First-principles data

compound  symmetry  case  method  remark  result  expt.
tetragonal LiZnAsO4  I-4  -  DFT-HSE06  -  formation enthalpy -1.67 eV per atom  -
HRhS2  Pmn21  +1% biaxial strain in the (010) plane  HSE06+D3  -  calculated lowest direct bandgap 1.710 eV; E_strained − E_unstrained 1.859 meV atom⁻¹; mean in-plane normal stress in the tension-positive convention 1.920 GPa  -
tetragonal LuNi2B2C  I4/mmm  uniaxial [001] strain of +0.5%  DFT-HSE06  -  calculated bandgap 0.00 eV  unstrained LuNi2B2C (I4/mmm): band gap = 0 eV (a metal, no gap)
LaPdSn  P63/mmc  -  TASK  -  calculated bandgap 0.00 eV  -
tetragonal Zr2PdZn  P4/mmm  -  DFT-HSE06  -  calculated bandgap 0.00 eV  -
Ca2GeTe2F2  P-4m2  -  DFT-r2SCAN  -  cell volume per atom 23.5 Å³/atom  -
monoclinic GaAlSSe2  Cc  -  DFT-r2SCAN  -  cell volume per atom 24.3 Å³/atom  -
tetragonal Ga3Al4As7  I-4m2  -  DFT (LDA)  -  hole effective mass m_h* harmonically averaged over directions 0.156 m_e  -
BS  P-3m1  -  rev-vdW-DF2  doubtful: two programs disagree under rev-vdW-DF2  κ_ph ∥ c at 300 K 6.592 W/m-K  -
orthorhombic WMoGeSi3  Amm2  -  DFT-PBEsol  -  bulk modulus K 216 GPa  -
monoclinic MgAgSe2O6  C2/m  uniaxial [100] strain of -1.2%  DFT-r2SCAN  -  a-axis lattice constant 8.236 Å; unit-cell edge length b 5.450 Å; length of lattice vector c 6.502 Å; calculated density 4.405 g cm⁻³; average nearest-neighbor distance 1.768 Å; minimum first-shell coordination distance d_min of Mg 2.017 Å  -
SnSi4C5  I-4  -  PET-OMAD-S+D3(BJ) (machine-learned potential)  -  bulk modulus K 204 GPa  -
D019 Fe3Ga  P63/mmc  +1.6% (10-10) biaxial strain, out-of-plane dimension fixed  optB86b-vdW  -  magnetization M 1.63 Bohr magnetons per atom  -
trigonal Pb2CdI6  P-31m  -2.25% (0001) biaxial strain, out-of-plane dimension fixed  DD-RSH-CAM  -  calculated bandgap 3.54 eV  -
orthorhombic YNaSSe  Cmmm  -  DFT-PBEsol  -  lowest zone-center optical phonon frequency (negative if imaginary) 53.79 cm⁻¹; mean clamped-ion dielectric constant 6.508; long-wavelength refractive index n_∞ averaged over polarisation directions 2.551  -
cubic FeV  Pm-3m  -3% (001) biaxial strain, out-of-plane dimension fixed  r²SCAN+SOC  doubtful  magnetization M 0.41 Bohr magnetons per atom  unstrained FeV (Pm-3m): saturation moment per atom = 0.41 μB (saturation magnetisation)